DFT results

Q: What does r2SCAN meta-GGA give for cesium tetrafluoroaluminate (CsAlF4) (P-62m)?
A: The V/N is 16.0 Å3/atom.
In the lab, it shows a volume of 16.12 Å³/atom (diffraction).

Task: estimate the r2SCAN meta-GGA result for Al7Cu16Sm6 (R3m).
Answer: V/N 16.4 Å3/atom

Q: What does r2SCAN+rVV10 give for Ni6Ac2La3Si6 (I4/mmm)?
A: The V/N is 19.3 Å3/atom.

Task: estimate the r2SCAN meta-GGA result for CuPd2Fe3Sb3 (Cm).
Answer: V/N 18.7 Å3/atom

Task: estimate the r2SCAN meta-GGA result for Hf4NS (P63/mmc).
Answer: V/N 17.3 Å3/atom

Q: What does r2SCAN meta-GGA give for CsPH2 (Imm2)?
A: The V/N is 26.9 Å3/atom.

Q: What does r2SCAN+U give for PbV2O7 (R-3)?
A: The V/N is 17.7 Å3/atom.

Task: estimate the optB86b-vdW result for 1T-tin diselenide.
Answer: V/N 26.2 Å3/atom
Experiment gives it a volume of 25.64 Å³/atom (diffraction).